## monoclinic NaBS2 (space group P2_1/c, #14), +0.75% biaxial strain parallel to (001)
PBE+D3 results
calculated lowest direct band-gap energy E_dir: 2.075 eV

## tetragonal Sc2O2Se (space group I4/mmm, #139)
GGA-PBE results
harmonic average of the effective mass of holes over crystal directions: 0.501 m0
G_VRH: 27.45 GPa
VRH-averaged elastic modulus E: 75.26 GPa
C11: 223.5 GPa
C12: 58.70 GPa

## rhombohedral ordered Zr0.5Ti0.5N (space group R-3m, #166), +1.5% biaxial strain parallel to (0001)
PET-OMAD-S (machine-learned potential) results
volume: 10.7 A^3/atom

## tetragonal ordered Hf0.2Zr0.8O2 (space group I4/m, #87)
HSE06@PBE results
calculated bandgap: 5.46 eV

## tetragonal Ti2V2Mn2FeCo (space group P4mm, #99), -2% strain applied along the [001] axis
GGA-PBEsol results
cell length a: 4.092 Å
lattice parameter c: 5.652 Å
calculated density: 7.409 g cm⁻³
⟨dNN⟩: 2.464 Å
minimum distance from Co to its nearest neighbors: 2.488 Å
maximum first-shell bond length around cobalt: 2.918 Å

## ZrSi2 (space group Fddd)
r2SCAN meta-GGA results
volume: 16.6 A^3/atom
measured: ZrSi2 (Cmcm): volume 16.71 Å³/atom (diffraction)

## cubic ordered Sc0.25Al0.75N (space group P-43m, #215)
SevenNet-l3i5 (machine-learned potential) results
volume: 11.6 A^3/atom

## orthorhombic ordered AlP0.8As0.2 (space group Imm2, #44)
GFN1-xTB (tight binding) results
volume: 21.5 A^3/atom

## triclinic lithium zinc hafnium hydride Li2ZnHfH8 (space group P-1, #2), at 5 GPa
PBE0 results
calculated bandgap: 3.65 eV

## HfZrAl6 (space group I4mm)
PET-OMat-S (machine-learned potential) results
volume: 17.3 A^3/atom

## monoclinic Sn4Cd2Se3Te3 (space group P2/m, #10), at 4 GPa
r2SCAN meta-GGA results
volume: 26.7 A^3/atom

## Hf2ZrTiO8 (space group P-4m2), at 1.5 GPa
GGA-PBE results
cell length a: 3.554 Å
lattice parameter c: 10.45 Å
calculated density: 7.852 g cm⁻³
⟨dNN⟩: 2.031 Å

## trigonal intermetallic NiCo5Pd2 (space group P3m1, #156), +3% biaxial strain parallel to (0001)
WC results
total magnetic moment per atom: 1.18 μ_B/atom

## monoclinic ruthenium cobalt silicide RuCoSi2 (space group P2_1, #4), -3% biaxial strain parallel to (001)
GGA-PBEsol results
maximum first-shell bond length around cobalt: 2.870 Å
ε⊥ (normal to the (001) plane): 3.310 %

## rhombohedral LaAlO3 (space group R-3c), -1% biaxial strain in the (0001) plane
PET-MAD-S 1.6 (machine-learned potential) results
volume: 10.6 A^3/atom
measured: unstrained LaAlO3 (R-3c): volume 10.85 Å³/atom (diffraction)

## monoclinic ordered Hf0.6Zr0.4C (space group C2/m, #12)
GGA-PBE results
electronic density of states near the Fermi level (within about 0.2 eV): 0.144 states/eV per atom

## monoclinic BiSeS (space group C2/m, #12)
PET-OMat-S+D3(BJ) (machine-learned potential) results
E_form: -0.36 eV per atom

## InGa3Al2N6 (space group R3), -1.5% biaxial strain in the (0001) plane
GGA-PBEsol results
cell length a: 5.489 Å
lattice parameter c: 15.73 Å
calculated density: 5.607 g cm⁻³
⟨dNN⟩: 1.916 Å
minimum distance from Ga to its nearest neighbors: 1.922 Å
maximum first-shell bond length around gallium: 1.968 Å

## monoclinic GeSi2N4 (space group Pm, #6), +2% strain applied along the [010] axis
PET-OMAD-S (machine-learned potential) results
strain energy: 5.451 meV/atom
uniaxial stress (tension positive): 7.869 GPa

## Co2PdSi6 (space group P-3m1)
GGA-PBEsol results
electronic density of states near the Fermi level (within about 0.2 eV): 0.251 states/eV per atom

## orthorhombic Mg2Cd2SeTe3 (space group Fmm2, #42)
GGA-PBEsol results
maximum first-shell bond length around tellurium: 2.816 Å

## TiS (space group P63/mmc)
PET-OMAD-S (machine-learned potential) results
volume: 14.3 A^3/atom
measured: volume 15.18 Å³/atom (diffraction)

## hexagonal Ba2Ag2CSe (space group P-6m2, #187)
GGA-PBEsol results
cell length a: 4.355 Å
lattice parameter c: 8.896 Å
calculated density: 6.607 g cm⁻³
⟨dNN⟩: 2.721 Å
minimum distance from C to its nearest neighbors: 2.514 Å
maximum first-shell bond length around carbon: 2.514 Å

## quartz-type GeO2, -1.2% biaxial strain parallel to (0001)
rigid-ion Morse (force field) results
volume: 16.2 A^3/atom
measured: unstrained GeO2 (P3221): volume 13.53 Å³/atom (diffraction)

## orthorhombic intermetallic AuCd4 (space group Ccce, #68)
revPBE+D3(BJ) results
lowest optical-branch frequency at the BZ center (negative for an imaginary mode): -25.89 cm-1

## monoclinic intermetallic Fe5Pt3Ni4 (space group Pm, #6), +2.4% (001) biaxial strain, out-of-plane dimension fixed
GGA-PBEsol results
total magnetic moment per atom: 1.48 μ_B/atom

## HfZrS4 (space group P2/m), +1% biaxial strain in the (100) plane
PBE+D3(BJ) results
harmonic average of the effective mass of holes over crystal directions: 0.655 m0
strain energy: 2.174 meV/atom
mean biaxial stress (tension positive): 1.576 GPa

## cubic BaTiO3, -1% biaxial strain parallel to (001)
GGA-PBE results
lowest optical-branch frequency at the BZ center (negative for an imaginary mode): -265.5 cm-1

## tetragonal B2Te5 (space group I4/m, #87)
GGA-PBEsol results
remark: doubtful
εs: 24.8

## B2 KI
GGA-PBEsol results
volume: 37.9 A^3/atom
measured: KI (Fm-3m): volume 43.78 Å³/atom (diffraction)

## Ge3Sn (space group R3m), +1.5% uniaxial strain along [11-20]
GFN1-xTB (tight binding) results
strain energy: 1.277 meV/atom
uniaxial stress (tension positive): 0.976 GPa

## tetragonal cerium platinum silicide CePt2Si2 (space group P4/nmm, #129)
GGA-PBEsol results
remark: doubtful
electronic density of states near the Fermi level (within about 0.2 eV): 0.984 states/eV per atom